At the r²SCAN level, ordered InP0.5As0.5 (space group Pmn21, No. 31) shows a volume of 27.1 Å³ per atom.

According to GGA-PBEsol, TiWGe2Si2 (space group F222, No. 22) has a volume of 14.3 Å³ per atom.

At the GGA-PBEsol level, Au3PS3 (space group R3c, No. 161) shows a volume of 20.3 Å³ per atom.

According to GGA-PBEsol, ordered Ga0.5Al0.5N (space group P3m1, No. 156) has a volume of 10.9 Å³ per atom.

At the GFN1-xTB (tight binding) level, ordered Zr0.5Ti0.5S2 (space group Cmmm, No. 65) (remark: doubtful: it relaxed to a cell whose proportions differ from the given one's by over 8%) shows a volume of 20.3 Å³ per atom.

According to GGA-PBEsol, NbW2Mo2 (space group Fmmm, No. 69) has a volume of 15.8 Å³ per atom.

At the GGA-PBEsol level, InCu3O2 (space group R-3m, No. 166) shows a volume of 15.3 Å³ per atom.

At the GGA-PBEsol level, ordered Hf0.5Zr0.5O2 (space group P21, No. 4) shows a volume of 11.5 Å³ per atom.

At the GGA-PBE level, NaAu2CdGe2 (space group Imm2, No. 44) shows a volume of 20.9 Å³ per atom.

At the revPBE+D3(BJ) level, BiSb3STe5 (space group Cm) shows a volume of 29.6 Å³ per atom.

At the GGA-PBE level, SrPbZrTiO6 (space group Pmm2) shows a volume of 13.9 Å³ per atom.

Experimentally, SiO2 (P3221) has a volume of 12.56 Å³/atom (298 K, diffraction). According to GGA-PBEsol, SiO2 (space group Pna21, No. 33) has a volume of 15.1 Å³ per atom.

In the lab, AlCu (C2/m) shows a volume of 14.03 Å³/atom (diffraction). At the GGA-PBEsol level, AlCu (space group P4/mmm, No. 123) shows a volume of 13.7 Å³ per atom.

At the GGA-PBEsol level, K2PdBrCl3 (space group Amm2, No. 38) shows a volume of 29.5 Å³ per atom.

According to r²SCAN, ordered LaB2O4Br0.5Cl0.5 (space group P1, No. 1) has a volume of 13.8 Å³ per atom.

According to MACE-MPA-0 (machine-learned potential), Ta2WCN2 (space group Amm2) has a volume of 10.7 Å³ per atom.

According to GGA-PBE, B2NP (space group R3m) has a volume of 8.9 Å³ per atom.

Experiment gives Fe (Im-3m) a volume of 11.73 Å³/atom (diffraction). According to GGA-PBEsol, Fe (space group Fm-3m) (remark: doubtful) has a volume of 9.8 Å³ per atom.

In experiments on GeBi2Te4 (R-3m), the volume is 29.61 Å³/atom (diffraction). At the rev-vdW-DF2 level, GeBi2Te4 (space group R-3m) shows a volume of 32.5 Å³ per atom.

At the r²SCAN level, AlB2-type NbB2 (space group P6/mmm, No. 191) shows a volume of 9.2 Å³ per atom.

According to GGA-PBE, HfMoP2 (space group Imm2, No. 44) has a volume of 16.2 Å³ per atom.

At the GGA-PBE level, YGa3O6 (space group R3) shows a volume of 11.1 Å³ per atom.

According to GGA-PBE, Fe3PtPd2 (space group P4/mmm, No. 123) has a volume of 13.9 Å³ per atom.

At the PET-OMAD-S (machine-learned potential) level, Ga2NP (space group P3m1, No. 156) shows a volume of 15.5 Å³ per atom.

At the SevenNet-l3i5 (machine-learned potential) level, Ta2MoCo9 (space group R-3m, No. 166) shows a volume of 11.9 Å³ per atom.

Experimentally, GaAs (F-43m) has a volume of 22.59 Å³/atom (diffraction). At the GGA-PBEsol level, cubic GaAs shows a volume of 22.7 Å³ per atom.

At the DFT-LDA level, ordered Hf0.5Ti0.5GeO4 (space group Immm, No. 71) shows a volume of 10.2 Å³ per atom.

According to GGA-PBE, CaIrS3 (space group Cmcm, No. 63) has a volume of 18.9 Å³ per atom.

According to PET-OMAD-S (machine-learned potential), TaAs (space group I41md, No. 109) has a volume of 17.1 Å³ per atom.

At the BLYP level, ordered AlP0.5As0.25Sb0.25 (space group Pmm2, No. 25) shows a volume of 24.5 Å³ per atom.

At the SevenNet-l3i5 (machine-learned potential) level, ordered Hf0.5Ti0.5O2 (space group P-421m, No. 113) shows a volume of 11.7 Å³ per atom.

At the EAM (force field) level, Ti3Pb (space group P63/mmc, No. 194) shows a volume of 22.1 Å³ per atom.